formula & space group & functional & remark & K_0 [GPa] & expt. \\
\hline
NbMoCu6 & P4/mmm & DFT (PBEsol) & - & 192 & - \\
cubic CaLaPt4 & F-43m & MACE-MPA-0 (machine-learned potential) & - & 131 & - \\
tetragonal MgZnGeSe4 & I-4 & DFT (PBEsol) & - & 33 & - \\
tetragonal LaTi2Si4 & I4/mmm & DFT (PBEsol) & - & 120 & - \\
SnZnSe2 & R3m & vdW-DF2 & - & 20 & - \\
orthorhombic Ca2Pd2Si & Immm & DFT (PBEsol) & - & 77 & - \\
monoclinic Sr2Pd2Mn2Si3Ge & C2 & DFT (PBEsol) & - & 83 & - \\
rhombohedral NbNi3Si4 & R3 & MACE-MPA-0 (machine-learned potential) & - & 165 & - \\
HgCdSTe & P3m1 & PET-OMAD-S (machine-learned potential) & - & 47 & - \\
tetragonal LaLuS2 & P4/mmm & HISS & - & 98 & - \\
tetragonal Zr2PtSi2 & P4/mbm & PET-OMat-S (machine-learned potential) & - & 157 & - \\
PbGe3Si8 & P3m1 & PET-OMAD-S (machine-learned potential) & - & 73 & - \\
trigonal Ba2BO3Cl & P-3m1 & MACE-MPA-0 (machine-learned potential) & - & 43 & - \\
tetragonal Al3P2N & I-4m2 & PET-OMat-S (machine-learned potential) & - & 105 & - \\
triclinic HfS2Cl2 & P-1 & rVV10 & - & 28 & - \\
Y2SbSe & R-3m & DFT-LDA & - & 80 & - \\
triclinic Ca2C4N4SeS3 & P1 & DFT (PBEsol) & - & 31 & - \\
tetragonal BaCuGaSi2 & I-4m2 & DFT (PBEsol) & - & 77 & - \\
AlB2-type MgB2 & P6/mmm & DFT-LDA & - & 161 & bulk modulus 155 GPa (hexagonal MgB2 (AlB2 type), powder, 300 K, synchrotron x-ray diffraction in diamond anvil cell) \\
orthorhombic Ti3MoC2N2 & Cmmm & DFT (PBEsol) & - & 307 & - \\
cubic Mg4InNbO8 & F-43m & PET-MAD-S 1.6 (machine-learned potential) & - & 135 & - \\
orthorhombic CsVTe3 & C2221 & DFT (PBEsol) & - & 19 & - \\
orthorhombic HfSe5 & Cmcm & rVV10 & - & 30 & - \\
Mg3PtAl3Ge2 & P-62m & hybrid DFT (HSE06) & - & 88 & - \\
tetragonal Cr2CoAl3 & P4/mmm & DFT (PBEsol) & not the ground state & 139 & - \\
SnSi5 & Imm2 & PET-OMAD-S (machine-learned potential) & - & 76 & - \\
TiRuPdPt & Pmmm & MACE-MPA-0 (machine-learned potential) & - & 217 & - \\
cubic Ca2NiSbO6 & Fm-3m & DFT (PBEsol) & - & 170 & - \\
tetragonal Li2TlPO4 & I-42m & GAM & - & 56 & - \\
monoclinic YTeH & C2/m & rVV10 & - & 10 & - \\
hexagonal Ti3IrCuIn3 & P-6 & PET-MAD-S 1.6 (machine-learned potential) & - & 108 & - \\
tetragonal Cd2MgS2Te & I-4m2 & DFT (PBEsol) & - & 52 & - \\